Crystal; Symmetry; System; Method; Atomic volume [A^3/atom]; experiment
monoclinic PtV2HfS8; No. 12; -; HSE; 20; -
rhombohedral Ga5PN2Sb2; No. 160; -; r²SCAN; 20; -
cubic PbRhTiLi; No. 216; -; GGA-PBEsol; 16; -
rhombohedral ordered PbS0.75Te0.25; No. 160; -; HSE; 34; -
trigonal Au2ScYGe2; No. 156; -; SevenNet-l3i5 (machine-learned potential); 20; -
trigonal Zn6SSe5; No. 156; -; r2SCAN+D3(BJ); 22; -
tetragonal CaSr2SbBr2Cl; No. 123; -; r2SCAN+D4; 35; -
monoclinic Pd3Ir2; No. 12; -; PET-MAD-S 1.6 (machine-learned potential); 15; -
rhombohedral Sn2Pb3SeTe4; No. 160; -; PET-OMAD-S (machine-learned potential); 31; -
orthorhombic Na2POF5; No. 44; -; r2SCANh; 14; -
rhombohedral ordered In0.5Al2.5N2As; No. 146; -; r²SCAN; 16; -
Ti3Mo2Si2C7; R3m; -2.25% biaxial strain in the (0001) plane; r2SCAN+rVV10; 12; -
tetragonal WSb2; No. 140; -; HSE; 21; -
CrB-type vanadium monoboride; No. 63; ε_[010] = -1.6%, uniaxial; GGA-PBEsol; 9; unstrained VB (Cmcm): volume = 9.43 Å³/atom (diffraction)
trigonal mercuric selenide; No. 154; ε_[1-100] = -1.5%, uniaxial; SevenNet-l3i5 (machine-learned potential); 29; unstrained HgSe (F-43m): volume = 28.07 Å³/atom (diffraction)
tetragonal ordered AlP0.75As0.25; No. 115; (001) in-plane biaxial strain of -1%; GGA-PBEsol; 21; -
rhombohedral ordered Ga0.4Al0.6P0.4Sb0.6; No. 160; at 1.5 gigapascals; r2SCAN+SOC; 25; -
monoclinic PtRhRu2; No. 10; -; r2SCAN+rVV10; 14; -
orthorhombic Sc2Si; No. 63; -; r2SCAN+SOC; 21; -
tetragonal Au2MgCa; No. 123; -; HSE03; 21; -
Ti6InGe; P-6m2; -; r²SCAN; 17; -
orthorhombic ordered Sc0.25Al0.75N; No. 38; at 4 gigapascals; r²SCAN; 11; -
B1 indium(III) nitride; -; -; r²SCAN; 13; InN (P63mc): volume = 15.39 Å³/atom (diffraction)
hexagonal SnGaV4C2; No. 187; -; PET-OMat-S (machine-learned potential); 13; -